PET-OMAD-S (machine-learned potential) predicts that laurite (RuS₂) (at 9 GPa) has a cell volume per atom of 13.8 Å³ per atom. Measurements on RuS2 (Pa-3) at ambient pressure find a volume of 14.72 Å³/atom (diffraction).
DFT-PBEsol predicts that tetragonal CdInIr₂ [P4/mmm] has a cell volume per atom of 16.3 Å³ per atom.
DFT-PBEsol predicts that tetragonal ErNaO₂ [I4₁/amd] has a cell volume per atom of 13.1 Å³ per atom. As measured, ErNaO2 (C2/c) has a volume of 13.45 Å³/atom (diffraction).
r2SCAN+SOC gives cubic Ag₃Pt [Pm3̄m] (+2% biaxial strain in the (111) plane) a cell volume per atom of 16.9 Å³ per atom.
MS-PBEl predicts that TiIrCoAl [F-43m] has a cell volume per atom of 13.5 Å³ per atom.
DFT (r2SCAN) predicts that tetragonal MgPd₃Sc₂ [P4/mmm] (+2.4% uniaxial strain along [110]) has a cell volume per atom of 17.4 Å³ per atom.
GFN1-xTB (tight binding) predicts that zinc-blende AlP [F-43m] (-1% uniaxial strain along [110]) has a cell volume per atom of 21.4 Å³ per atom.
PET-OMat-S (machine-learned potential) predicts that trigonal Mo₄NbV [P3̄m1] has a cell volume per atom of 15.8 Å³ per atom.
DFT (r2SCAN) gives rhombohedral CoNi₃Te₈ [R3̄] a cell volume per atom of 21.5 Å³ per atom.
LAK gives monoclinic PbSSeSn [P2/m] a cell volume per atom of 28.8 Å³ per atom.
DFT-PBEsol gives rhombohedral AuBa₂ [R3̄m] a cell volume per atom of 46.8 Å³ per atom.
DFT-PBEsol gives tetragonal GaIn₅S₈ [I4̄] (-1% uniaxial strain along [110]) a cell volume per atom of 22.6 Å³ per atom.
DFT (r2SCAN) predicts that tetragonal Pt₂RuZn [P4/mmm] has a cell volume per atom of 14.4 Å³ per atom.
MS1 gives tetragonal Ba₄ISbTe₂ [I4/mmm] a cell volume per atom of 45.3 Å³ per atom.
GFN1-xTB (tight binding) predicts that tetragonal Al₂InP₃ [I4̄m2] has a cell volume per atom of 23.1 Å³ per atom.
DFT (r2SCAN) gives monoclinic BiGaSe₂ [C2/m] a cell volume per atom of 26.2 Å³ per atom.
mBEEF gives orthorhombic Br₅CsMgRb₂ [Immm] (+0.75% biaxial strain in the (100) plane) a cell volume per atom of 38.6 Å³ per atom.
SevenNet-l3i5 (machine-learned potential) predicts that L10 IrTa has a cell volume per atom of 16.2 Å³ per atom. As measured, IrTa (Pmma) has a volume of 15.47 Å³/atom (diffraction).
hybrid DFT (HSE06) gives rhombohedral AsIn₄N₂P [R3m] a cell volume per atom of 20.8 Å³ per atom.
DFT-PBEsol predicts that SrZnO2 [P3121] has a cell volume per atom of 15.0 Å³ per atom. In experiments on SrZnO2 (Pnma), the volume is 13.90 Å³/atom (diffraction).
DFT-PBEsol gives tetragonal CdCsNaS₄Sn [I4̄] a cell volume per atom of 28.1 Å³ per atom.
HSE12s gives trigonal CoCu₂In₂ [P3m1] (at 8 GPa) (remark: doubtful: the run may have ended in a false, metastable or unconverged electronic or spin state) a cell volume per atom of 16.4 Å³ per atom.
DFT (r2SCAN) gives Mg3Y2Mn [P4/mmm] (remark: doubtful: it relaxed to a cell whose proportions differ from the given one's by over 8%) a cell volume per atom of 24.7 Å³ per atom.
MACE-MPA-0 (machine-learned potential) gives tetragonal AgCu₂Mo [P4/mmm] a cell volume per atom of 14.4 Å³ per atom.